Computed values

InNb$_{3}$ (#223), Pb$_{In}$, 1 out of 8; OFR2; substitution energy: 0.34 eV
Ba2Zr3O8 (C2/m), (110) surface, 17.2 Å film; HSE; electron affinity: 0.97 eV
BaCoNd$_{2}$O$_{5}$ (#71); rigid-ion Morse (force field); volume: 15.1 Å³ per atom [experimental value: volume = 14.87 Å³/atom (diffraction)]
Ge$_{2}$SiTi$_{5}$ (#69), neutral Ti$_{Ge}$, supercell size: 32 atoms, reference: pure elements; r²SCAN+SOC (remark: doubtful: it includes the strain energy of another functional's geometry); defect formation energy: 2.37 eV
Zn4SSe2Te (Amm2), Hg substituting for Zn (next to 2 Se and 2 Te), 1 in 16; PET-MAD-S 1.6 (machine-learned potential); substitution energy: 1.48 eV
orthorhombic Ba$_{2}$O$_{4}$Si (#62), Fe$_{Si}$, 1 out of 4; MN15; theoretical widest gap near the Fermi level: 4.271 eV; theoretical gap between filled and empty levels: 4.271 eV; net spin moment of the cell: 4 μB; largest spin moment on one atom: 3.152 μB
(11$\bar{2}$0)-oriented BeSeTe$_{2}$Zn$_{2}$ surface (#156), 8.2 Å thick layer; HISS; theoretical band gap: 3.26 eV
(1 0 0)-oriented As$_{3}$Ba$_{2}$Ta surface (#63), 12.8 Å thick layer; SG4 (remark: doubtful: it includes the strain energy of another functional's geometry); surface energy: 0.57 J/m²
(11$\bar{2}$0)-oriented AuY$_{3}$Zn$_{2}$ surface (#164), 12.5 Å thick layer; vdW-DF3-opt2; density of states within about 0.2 eV of the Fermi level: 0.892 states/eV per atom
pyrite IrO$_{2}$, Pd$_{Ir}$, 1 out of 16; HSEsol; density of states within about 0.4 eV of the Fermi level: 0.472 states/eV per atom
B2 CuPd (#221), Ni$_{Pd}$, 1 out of 16; r²SCAN; density of states within about 0.4 eV of the Fermi level: 0.909 states/eV per atom; spin polarisation near the Fermi level: -12.84 %; net spin moment of the cell: 0.977 μB; largest spin moment on one atom: 0.708 μB
(1 0 0)-oriented AlO$_{6}$TaTi surface (#102), 4.6 Å thick layer; AM05 (remark: doubtful: it includes the strain energy of another functional's geometry); surface energy: 1.05 J/m²
Ca$_{2}$Ge$_{3}$Pd$_{4}$Sn (#115); optB88-vdW; density of states within about 0.4 eV of the Fermi level: 0.497 states/eV per atom
CuLa$_{2}$Pt$_{4}$Si$_{3}$ (#21), Zn$_{Pt}$ (site 1 of 3), 1 out of 12; r²SCAN; substitution energy: 1.21 eV
pyrite-type O$_{2}$Sn; M05-2X (remark: doubtful); extinction coefficient at 589 nm: 0.000
InMgZn$_{2}$ (#2); GGA-PBEsol (remark: doubtful: it relaxed to a cell whose proportions differ from the given one's by over 8%); theoretical band gap: 0.00 eV
AgC$_{2}$Rb (#123); r²SCAN; elastic constant C44: 1.69 GPa; Poisson's ratio (Hill average): 0.298
Mn$_{5}$Si$_{3}$ (#193); PBEsol+DMFT; largest lasting moment of a d shell in the paramagnet: 0.935 μB; largest instantaneous moment of a d shell: 2.156 μB
La$_{2}$S$_{3}$ (#12), neutral V$_{S}$ (site 2 of 2), 30-atom simulation cell, La-rich chemical potentials; r²SCAN+D3(BJ); defect formation energy: 0.98 eV
Ti2RuPtBi2 (I-42d); HSE; density: 11.04 g/cm³; mean distance to the nearest neighbour: 2.685 Å; lattice constant a: 6.253 Å; lattice constant c: 12.46 Å; mean distance from Pt to its 8 nearest neighbours: 2.731 Å
CrS$_{8}$Sb$_{3}$ (#166), 2D sheet, 1L; HSE (remark: doubtful: it includes the strain energy of another functional's geometry); energy of formation: -0.30 eV per atom
M-NbO$_{4}$Y, La$_{Nb}$, 1 out of 4; HSE; theoretical widest gap near the Fermi level: 2.395 eV; theoretical gap between filled and empty levels: 2.349 eV; net spin moment of the cell: 2 μB; largest spin moment on one atom: 0.494 μB [experimental value: undoped NbO4Y (monoclinic fergusonite, C2/c): band gap = 4.55 eV (powder, UV-vis diffuse reflectance)]
AlFeRuTi (#216), Os$_{Ru}$, 1 out of 8; vdW-DF-cx; density of states within about 0.4 eV of the Fermi level: 0.958 states/eV per atom; spin polarisation near the Fermi level: -39.54 %; net spin moment of the cell: 6.128 μB; largest spin moment on one atom: 0.867 μB
(11$\bar{2}$0)-oriented AlC$_{2}$PV$_{4}$ surface (#187), 4.4 Å thick layer; GGA-PBEsol; work function: 4.29 eV